Calculated properties

B2 CoAl, pressurized to 9 GPa by PBEsol → bulk modulus 232 GPa [measured: CoAl (Pm-3m) at ambient pressure: bulk modulus 162 GPa]
cubic perovskite CsCdBr3 (Pm-3m) by PW91 → volume 35 Å³/atom [measured: volume 30.28 Å³/atom (diffraction)]
fluorite-type LaH<sub>2</sub> (Fm-3m), -1.5% biaxial strain parallel to (001) by PBEsol → volume 14 Å³/atom [measured: unstrained LaH2 (Fm-3m): volume 15.17 Å³/atom (diffraction)]
Mo2AsP (P-6m2), on the lattice of Ta2AsP by r²SCAN → resistivity from phonons at 300 K (in the basal plane) 22.27 μΩ cm, resistivity from phonons at 300 K (along c) 15.04 μΩ cm, electron-phonon coupling constant λ 0.336, electrons' mean free path at 300 K 6.634 nm
ZrGeC<sub>2</sub> (P3m1) by PET-OMAD-S (machine-learned potential) → lowest optical phonon at the zone centre (negative if imaginary) 106.3 cm⁻¹, mean lattice thermal conductivity at 300 K 39.27 W/(m K), lattice thermal conductivity across the c axis at 300 K 47.10 W/(m K), lattice thermal conductivity along the c axis at 300 K 23.59 W/(m K), mean lattice thermal conductivity at 300 K with a single isotope of each element 45.15 W/(m K)
MgZnSSe (Pmm2), (010) plane strained biaxially by +2.4%, remaining dimensions unchanged by PW91 → electron effective mass 0.17 m_e
PtS (P42/mmc), +1% uniaxial strain along [001], other dimensions held by optB88-vdW → energy relative to the unstrained cell 1.597 meV/atom, uniaxial stress, positive in tension 2.830 GPa
AgTiS<sub>2</sub> (P-3m1) by LDA (VWN) → density of states within about 0.2 eV of the Fermi level 0.629 states/eV per atom, mean Fermi velocity 3.312 10⁵ m/s
TaNbMoC<sub>2</sub> (R3m) by PBE → density of states within about 0.2 eV of the Fermi level 0.527 states/eV per atom
orthorhombic FeS<sub>2</sub> by PBEsol → formation energy -0.7 eV/atom [measured: formation enthalpy -169.5 kJ/mol (marcasite, 298.15 K)]
Ti4CN3 (P4/mmm) by r²SCAN → volume 10 Å³/atom
zincblende CdTe, +3% biaxial strain parallel to (001) by Stillinger-Weber (force field) → volume 36 Å³/atom [measured: unstrained CdTe (F-43m): volume 34.01 Å³/atom (diffraction)]